compound & space group & case & theory & volume [Å³ per atom] & lab value \\
\hline
Y$_2$RuIrGa$_2$ & P2$_1$/m & - & DFT-PBE & 19.2 & - \\
PI$_3$·H$_2$O & Cm & - & optB86b-vdW & 26.0 & - \\
La$_4$CoO$_8$ & Cmmm & - & r2SCAN+U & 13.8 & - \\
Ti$_6$GaSn & P$\bar{6}$m2 & - & DFT-PBE & 17.3 & - \\
CsAu$_2$I$_3$ & Cmcm & - & r2SCAN+rVV10 & 38.0 & - \\
Cs$_2$V$_3$O$_8$ & P4bm & - & r2SCAN+U & 18.6 & volume 18.47 Å³/atom (294 K, diffraction) \\
Ta$_3$Mo$_2$CN$_2$ & I4/mmm & - & DFT-PBE & 12.2 & - \\
Rb$_2$O & P$\bar{6}$2m & - & DFT (r2SCAN) & 23.5 & Rb2O (Fm-3m): volume 25.52 Å³/atom (diffraction) \\
SnSbSe$_3$ & R3m & - & r2SCAN+rVV10 & 26.4 & - \\
Hf$_2$TaB$_6$ & P6/mmm & - & DFT-PBE & 9.7 & - \\
InGaTe2 & P-3m1 & - & DFT (r2SCAN) & 34.6 & - \\
BaTcO$_3$ & P6$_3$/mmc & - & DFT (r2SCAN) & 14.9 & - \\
Heusler Ru$_2$TiSi & - & - & DFT-PBE & 13.5 & - \\
Th$_3$OsAs$_2$ & P4/nmm & - & DFT (r2SCAN) & 26.6 & - \\
Y2InAs & I41/amd & - & DFT (r2SCAN) & 27.4 & - \\
Cs$_2$FeVO$_5$ & Ima2 & - & r2SCAN+U & 20.2 & - \\
Mn$_2$(PO$_4$)(OH)·5H$_2$O & P1 & - & r2SCAN+U+rVV10 & 8.6 & - \\
Ba$_2$OSe & P4/nmm & - & DFT (r2SCAN) & 29.6 & - \\
GaIrO$_4$ & I4$_1$md & - & DFT (r2SCAN) & 10.3 & - \\
Os3Si4As3 & Im-3m & - & r2SCAN+rVV10 & 15.5 & - \\
Li$_2$YbPb & Fm$\bar{3}$m & - & r2SCAN+rVV10 & 20.5 & - \\
BaUO3 & Pnma & - & DFT-PBE & 17.3 & - \\
K$_2$CoH$_7$ & Cmcm & without spin polarization & DFT (r2SCAN) & 12.4 & - \\
Fe$_2$Al$_2$Si & I4/mmm & - & DFT-PBEsol & 11.5 & - \\
Al$_2$SiO$_2$N$_2$ & P2$_1$/m & - & DFT (r2SCAN) & 11.0 & - \\
Co(OH)F & Pnma & - & r2SCAN+rVV10 & 9.2 & - \\
cubic Laves phase YCo2 & Fd-3m & no spin & DFT (r2SCAN) & 14.6 & YCo2 (Fd-3m): volume 15.65 Å³/atom (diffraction) \\
LuPt$_2$In & C2/m & - & DFT (r2SCAN) & 18.6 & - \\
TeSe & P1 & - & r2SCAN+rVV10 & 30.3 & - \\
matlockite-type CaHBr & - & - & r2SCAN+rVV10 & 19.3 & volume 19.62 Å³/atom (diffraction) \\
Gd$_2$Ta$_{11}$Os$_7$ & P2/m & - & DFT (r2SCAN) & 17.3 & - \\
PdTl$_{2}$I$_{4}$Br$_{2}$ & Pc & - & r2SCAN+rVV10 & 33.5 & - \\